DFT results

As measured, BaS (Fm-3m) has a highest zone-centre phonon of 150 cm⁻¹ (infrared reflection TO mode). We ran PET-OMat-S+D3(BJ) (machine-learned potential) on NaCl-type barium sulfide (remark: without LO-TO splitting) and found that its ω_max(Γ) is 147 cm^-1.
When fluorite-type strontium chloride (Fm-3m) ((110)-plane biaxial strain: +1%) is calculated with PBEsol (remark: without LO-TO splitting), the ω_max(Γ) is 180 cm^-1.
We ran PET-OMat-S (machine-learned potential) on TiMoN2 (P63/mmc) (remark: without LO-TO splitting) and found that its ω_max(Γ) is 604 cm^-1.
When AlRhRuTa (P4mm) is calculated with PET-OMat-S (machine-learned potential) (remark: without LO-TO splitting), the ω_max(Γ) is 331 cm^-1.
We ran PBEsol on InBNP (R3m) (remark: without LO-TO splitting) and found that its ω_max(Γ) is 953 cm^-1.
We ran PET-MAD-S 1.6 (machine-learned potential) on Al2AgTi (P4/mmm) (remark: without LO-TO splitting) and found that its ω_max(Γ) is 280 cm^-1.
When Al2RhTi (P3m1) is calculated with r2SCAN (remark: without LO-TO splitting), the ω_max(Γ) is 351 cm^-1.
Experimentally, CdS (F-43m) has a highest zone-centre phonon of 246 cm⁻¹ (film, 4.1 nm, 100 K, in situ resonant Raman). When zinc-blende CdS (F-43m) is calculated with PBEsol (remark: without LO-TO splitting), the ω_max(Γ) is 235 cm^-1.
We ran PBEsol on K2Te (Fm-3m) (+2% uniaxial strain along [001]) (remark: without LO-TO splitting) and found that its ω_max(Γ) is 112 cm^-1.
We ran PET-OMAD-S (machine-learned potential) on ZnMgBeTe3 (P3m1) (remark: without LO-TO splitting) and found that its ω_max(Γ) is 466 cm^-1.
When α-lithium aluminate (R-3m) (-3% uniaxial strain parallel to [0001]) is calculated with PET-OMat-S (machine-learned potential) (remark: without LO-TO splitting), the ω_max(Γ) is 706 cm^-1.
We ran PBE on rock-salt titanium carbide (pressure: 12 GPa) (remark: without LO-TO splitting) and found that its ω_max(Γ) is 561 cm^-1.
We ran PET-OMat-S (machine-learned potential) on NiW3 (Pm-3m) (remark: without LO-TO splitting) and found that its ω_max(Γ) is 223 cm^-1.
We ran PBEsol on pyrite-type OsS2 (Pa-3) (remark: without LO-TO splitting) and found that its ω_max(Γ) is 467 cm^-1.
When Ru2YP2 (I4/mmm) is calculated with PBEsol (remark: without LO-TO splitting), the ω_max(Γ) is 435 cm^-1.
When AlB2-type TiB2 (P6/mmm) (+1% biaxial strain in the (0001) plane) is calculated with r2SCAN (remark: without LO-TO splitting), the ω_max(Γ) is 849 cm^-1.
When Ru2GeHf (P4/mmm) is calculated with MACE-MPA-0 (machine-learned potential) (remark: without LO-TO splitting), the ω_max(Γ) is 229 cm^-1.
When W2Ag (P-3m1) is calculated with EAM (force field) (remark: without LO-TO splitting), the ω_max(Γ) is 198 cm^-1.
When L1₁-ordered CuPt (+4.5% strain along [0001], no Poisson relaxation) is calculated with EAM (force field) (remark: without LO-TO splitting), the ω_max(Γ) is 210 cm^-1.
When SnO2 (P42/mnm) is measured, the highest zone-centre phonon is 779.2 cm⁻¹ (rutile, powder, Raman). We ran PBEsol on rutile tin dioxide (remark: without LO-TO splitting) and found that its ω_max(Γ) is 734 cm^-1.
We ran PET-OMAD-S (machine-learned potential) on half-Heusler HfNiSn (F-43m) (remark: without LO-TO splitting) and found that its ω_max(Γ) is 223 cm^-1.
We ran PBEsol on lead(IV) sulfide (P42/mnm) (remark: without LO-TO splitting) and found that its ω_max(Γ) is 297 cm^-1.
We ran PBEsol on B20 AlPt (pressure: 5 GPa) (remark: without LO-TO splitting) and found that its ω_max(Γ) is 362 cm^-1.
When unstrained ZnTe (zinc blende, F-43m) is measured, the highest zone-centre phonon is 177 cm⁻¹ (single crystal, 300 K, off-resonance Raman). When zinc telluride ((001)-plane biaxial strain: +1.6%) is calculated with revPBE (remark: without LO-TO splitting), the ω_max(Γ) is 157 cm^-1.